DFT results

Within r²SCAN, monoclinic caustic soda [P2₁/m, No. 11] (remark: doubtful) is found to have a hole effective mass (harmonic mean over directions) of 1.496 m₀.
In₂CO [P4/mmm, No. 123] ((001)-plane biaxial strain: +2%) was studied in GGA-PBE, where its strain along the (001) plane normal equals -1.388 %.
Within GFN1-xTB (tight binding), indium monophosphide [P-6m2, No. 187] is found to have a K0 of 88 GPa. Experiment gives InP (F-43m) a bulk modulus of 71 GPa (from measured elastic constants).
Tl₂SnPbI₆ [P4/m, No. 83] was studied in GGA-PBE, where its density ρ equals 5.329 g/cm3, its average nearest-neighbour interatomic distance equals 3.284 angstrom, its unit cell dimension a equals 8.586 angstrom, its unit-cell parameter c equals 6.324 angstrom and its average Tl-site bond length (8 nearest neighbors) equals 4.025 angstrom.
Within DFT-LDA, Zn₆S₃SeTe₂ [P3m1, No. 156] is found to have a hole effective mass (harmonic mean over directions) of 0.251 m₀.
Within GGA-PBEsol, ordered Cd₀.₂₅Mg₀.₇₅Te [Amm2, No. 38] is found to have a volume per atom of 35 Å^3/atom.
NbW [Cmme, No. 67] was studied in GGA-PBE, where its density of states N(E) averaged over approximately EF ± 0.2 eV equals 0.649 states/eV per atom.
MoGeSi [I4mm, No. 107] was studied in GGA-PBE, where its E_f equals -0.3 eV/atom.